[GGA-PBE] Cd2ZnS3 (space group C2), (100) surface, 6.0 Å film: computed VBM–CBM gap = 2.3 eV
[LDA] Ta2O5 (space group Cmmm): computed VBM–CBM gap = 2.1 eV [measured: Ta2O5 (phase not stated): band gap 4.0 eV (approximate)]
[r²SCAN] ZrSb (space group P2_13): computed VBM–CBM gap = 0.0 eV
[GW (G0W0@PBE)] cobalt(III) bromide (CoBr3) (space group P6_3/mcm): computed VBM–CBM gap = 1.3 eV
[HSE06] Sb2SSeTe (space group R3m), sheet, 2 layers: computed VBM–CBM gap = 0.5 eV
[LDA] double perovskite Sr2LiReO6 (space group Fm-3m): computed VBM–CBM gap = 1.6 eV
[GGA-PBEsol] TiWGe2Si2 (space group C2): computed VBM–CBM gap = 0.0 eV
[GGA-PBE] bismuth oxyselenide (Bi2O2Se) (space group I4/mmm), (101) facet, 3.7 Å film: computed VBM–CBM gap = 1.7 eV
[GGA-PBE] MnP-type rhodium germanide, (100) facet, 11.4 Å film: computed VBM–CBM gap = 0.0 eV [measured: bulk RhGe (B31 (MnP type), Pnma): band gap 0 eV (a metal, no gap)]
[PBE0@PBE] BiSbTe3 (space group R3m), two-dimensional (2D) nanosheet, 2 layers: computed VBM–CBM gap = 1.1 eV
[WC] WZ gallium arsenide, (11-20) facet, 4.0 Å film: computed VBM–CBM gap = 1.8 eV [measured: bulk GaAs (F-43m): band gap 1.35 eV (direct)]
[GGA-PBEsol] SiC3 (space group P-4m2): computed VBM–CBM gap = 1.2 eV
[GGA-PBE] B2 AlPt, (110) facet, 6.5 Å film: computed VBM–CBM gap = 0.0 eV [measured: bulk AlPt (P213): band gap 0 eV (a metal, no gap)]
[GGA-PBE] rutile titanium dioxide (space group P4_2/mnm), (001) facet, 14.6 Å film: computed VBM–CBM gap = 2.3 eV [measured: bulk TiO2 (rutile, P42/mnm): band gap 3.05 eV]
[HSE06] strontium hydride (SrH2), (111) slab, about 10 Å thick, with Cl for the outermost H: computed VBM–CBM gap = 3.1 eV
[RPBE] MgAu2TiGe2 (space group R3m), (11-20) facet, 6.4 Å film (remark: doubtful: the gap is so narrow that the bands may be crossed or inverted): computed VBM–CBM gap = 0.0 eV